Calculated properties

According to r2SCAN meta-GGA, Al2Te3 (Cc) has a static k value of 9.5.
At the PET-OMAD-S (machine-learned potential) level, GaB3As3Bi (P3m1) shows a mean atomic volume of 17.4 A^3/atom.
At the r2SCAN meta-GGA level, RuSi (Pnma) (on the lattice of NiSi) shows a N(E) within ~0.2 eV of EF of 0.596 states/eV per atom.
According to r2SCAN meta-GGA, AgAl3As2Te2 (P-4m2) (+0.8% biaxial strain in the (100) plane) has a ΔE vs. the undeformed cell of 1.263 meV per atom and an average in-plane stress (tensile positive) of 0.942 GPa.
At the r2SCAN meta-GGA level, CdPbTe2 (R-3m) shows a formation energy of -0.45 eV atom⁻¹.
According to DFT (PBEsol), Mg2Mn2SeTe3 (P-4m2) (remark: not the ground state) has a net magnetic moment μ of 1.25 μB per atom.
At the MACE-MPA-0 (machine-learned potential) level, AgLaYAl (F-43m) shows a formation energy of -0.32 eV atom⁻¹.
According to DFT-LDA, Li3BiS4 (I-42m) (remark: doubtful) has an electron effective mass m* of 0.69 m_e.
According to HSE06 hybrid DFT, Cd3ZnTe3S (Pmm2) (under uniaxial strain of +1% in the [001] direction) has a maximum first-shell S–neighbour separation r_max of 2.574 angstrom and a mean ε_trans of -0.383 %.
According to GW (G0W0 from PBE), B1 CaTe (under biaxial strain of -2.4% in the (001) plane) has a computed energy gap of 2.58 eV. As measured, unstrained CaTe (Fm-3m) has an optical gap of 4.1 eV.
According to DFT (PBEsol), Zn2CdHgS3Se (Pm) (under biaxial strain of +1.2% in the (001) plane) has a mean atomic volume of 23.0 A^3/atom.
According to PET-OMat-S+D3(BJ) (machine-learned potential), KCs2P (Fm-3m) has a mean atomic volume of 37.6 A^3/atom.